{"formula": "hexagonal cadmium(II) selenide", "case": "ε_biax = -1% in the (0001) plane", "xc": "PBE+D3(BJ)", "directionally averaged hole effective mass (harmonic mean) [mₑ]": 0.178, "total energy per atom referenced to zero strain [meV atom⁻¹]": 1.404, "average of the two in-plane principal stresses (tension taken as positive) [GPa]": -0.801, "experimental value": "unstrained CdSe (P63mc): hole mass 0.6 m_e"}
{"formula": "wurtzite beryllium selenide", "xc": "GGA-PBEsol", "directionally averaged hole effective mass (harmonic mean) [mₑ]": 0.437, "Hill-averaged shear modulus GH [GPa]": 53.03, "VRH-averaged elastic modulus E [GPa]": 130.4, "elastic tensor component C11 [GPa]": 156.9, "elastic tensor component C12 [GPa]": 48.80}
{"formula": "K4IF3", "sg": "Pm-3m", "xc": "GGA-PBE", "directionally averaged hole effective mass (harmonic mean) [mₑ]": 1.778, "Hill-averaged shear modulus GH [GPa]": 9.81, "VRH-averaged elastic modulus E [GPa]": 24.67, "maximum zone-centre vibrational frequency of the computational cell [cm^-1]": 239.1, "Poisson's ratio νH in the Hill approximation": 0.257, "longitudinal wave velocity of the polycrystalline aggregate [km/s]": 3.554}
{"formula": "AlBAs2", "sg": "P-4m2", "xc": "GGA-PBEsol", "directionally averaged hole effective mass (harmonic mean) [mₑ]": 0.216, "Hill-averaged shear modulus GH [GPa]": 61.95, "VRH-averaged elastic modulus E [GPa]": 152.9, "elastic tensor component C11 [GPa]": 186.4, "elastic tensor component C12 [GPa]": 27.80}
{"formula": "wurtzite aluminium antimonide", "xc": "PBEsol+D3(BJ)", "directionally averaged hole effective mass (harmonic mean) [mₑ]": 0.231, "experimental value": "AlSb (zincblende, F-43m): hole mass 0.4 m_e (300 K)"}
{"formula": "zinc-blende beryllium sulphide", "case": "under 3 GPa", "xc": "LDA", "directionally averaged hole effective mass (harmonic mean) [mₑ]": 0.443}
{"formula": "ScInN2", "sg": "R-3m", "xc": "GGA-PBEsol", "directionally averaged hole effective mass (harmonic mean) [mₑ]": 0.403, "Hill-averaged shear modulus GH [GPa]": 121.1, "VRH-averaged elastic modulus E [GPa]": 301.3, "elastic tensor component C11 [GPa]": 382.0, "elastic tensor component C12 [GPa]": 112.3}
{"formula": "ordered In0.5Al0.5N", "sg": "R-3m", "xc": "LDA (VWN)", "remark": "doubtful", "directionally averaged hole effective mass (harmonic mean) [mₑ]": 0.701}
{"formula": "scandium indium nitride (Sc2InN3)", "sg": "I4/mmm", "xc": "GGA-PBEsol", "remark": "doubtful", "directionally averaged hole effective mass (harmonic mean) [mₑ]": 0.368}
{"formula": "yttrium gallium nitride (YGaN2)", "sg": "P3m1", "case": "ε_biax = -2% in the (0001) plane", "xc": "GLLB-SC", "directionally averaged hole effective mass (harmonic mean) [mₑ]": 2.874}
{"formula": "BaCu2Se2", "sg": "I4/mmm", "case": "-1.5% biaxial strain in the (001) plane, other dimensions held", "xc": "r²SCAN", "remark": "doubtful", "directionally averaged hole effective mass (harmonic mean) [mₑ]": 0.345}
{"formula": "ordered In0.5Ga0.5BN2", "sg": "I-4", "xc": "mBJ", "directionally averaged hole effective mass (harmonic mean) [mₑ]": 1.226}
{"formula": "ordered AgAl0.5Ga0.5Te2", "sg": "I-4", "xc": "PBE+D3", "directionally averaged hole effective mass (harmonic mean) [mₑ]": 0.194, "energy of mixing ΔE_mix (reference states: AgGaTe2 and AgAlTe2, both in space group I-42d) [meV atom⁻¹]": 1.292}
{"formula": "NaCl-type calcium monoselenide", "case": "under 1.5 GPa", "xc": "r²SCAN", "directionally averaged hole effective mass (harmonic mean) [mₑ]": 0.422}
{"formula": "antifluorite dilithium selenide", "case": "ε_biax = +1% in the (001) plane", "xc": "LDA", "directionally averaged hole effective mass (harmonic mean) [mₑ]": 0.545, "total energy per atom referenced to zero strain [meV atom⁻¹]": 0.719, "average of the two in-plane principal stresses (tension taken as positive) [GPa]": 0.802}
{"formula": "strontium zinc nitride (Sr2ZnN2)", "sg": "I4/mmm", "xc": "mBJ", "remark": "doubtful", "directionally averaged hole effective mass (harmonic mean) [mₑ]": 0.939}
{"formula": "strontium magnesium nitride (SrMg2N2)", "sg": "P-3m1", "xc": "r²SCAN", "directionally averaged hole effective mass (harmonic mean) [mₑ]": 0.548}
{"formula": "ordered Mg0.5Cd0.5Se", "sg": "P3m1", "case": "lattice parameters set to MgZnSe2 values", "xc": "mBJ", "directionally averaged hole effective mass (harmonic mean) [mₑ]": 0.546}
{"formula": "wurtzite AlN", "sg": "P63mc", "case": "+1% biaxial strain in the (0001) plane", "xc": "GGA-PBEsol", "directionally averaged hole effective mass (harmonic mean) [mₑ]": 0.646, "Hill-averaged shear modulus GH [GPa]": 118.7, "VRH-averaged elastic modulus E [GPa]": 294.5, "elastic tensor component C11 [GPa]": 363.1, "elastic tensor component C12 [GPa]": 121.8, "experimental value": "unstrained AlN (P63mc): shear modulus 127 GPa (ceramic), Young's modulus 320 GPa (295 K, ultrasonic pulse-echo overlap), C12 149 GPa; unstrained AlN (wurtzite, P63mc): C11 410 GPa (300 K)"}
{"formula": "Mg2GeO4", "sg": "Fd-3m", "case": "+0.75% biaxial strain in the (001) plane", "xc": "GGA-PBEsol", "remark": "doubtful", "directionally averaged hole effective mass (harmonic mean) [mₑ]": 0.890}
{"formula": "BeZnS2", "sg": "P-4m2", "xc": "SCAN", "directionally averaged hole effective mass (harmonic mean) [mₑ]": 0.454, "Hill-averaged shear modulus GH [GPa]": 49.85, "VRH-averaged elastic modulus E [GPa]": 126.2, "elastic tensor component C11 [GPa]": 164.2, "elastic tensor component C12 [GPa]": 34.06}
{"formula": "B3 zinc(II) oxide", "case": "under 6 GPa", "xc": "GGA-PBE", "directionally averaged hole effective mass (harmonic mean) [mₑ]": 0.402, "experimental value": "ZnO (wurtzite, P63mc) at ambient pressure: hole mass 0.59 m_e"}
{"formula": "ordered AlAs0.5Sb0.5", "sg": "P-4m2", "case": "(001)-plane biaxial strain: +1.5%, cell clamped out of plane", "xc": "PBE+D3(BJ)", "directionally averaged hole effective mass (harmonic mean) [mₑ]": 0.179, "total energy per atom referenced to zero strain [meV atom⁻¹]": 4.841, "average of the two in-plane principal stresses (tension taken as positive) [GPa]": 1.969}
{"formula": "rock-salt sodium iodide", "xc": "GGA-PBE", "directionally averaged hole effective mass (harmonic mean) [mₑ]": 0.814, "Hill-averaged shear modulus GH [GPa]": 8.35, "VRH-averaged elastic modulus E [GPa]": 21.17, "elastic tensor component C11 [GPa]": 29.67, "elastic tensor component C12 [GPa]": 7.92, "experimental value": "shear modulus 8.6 GPa (rock salt, single crystal, 295 K, Hill average of single-crystal constants, ultrasonic pulse), Young's modulus 22 GPa, C11 29.31 GPa (single crystal, 293 K, ultrasonic), C12 8.8 GPa (295 K)"}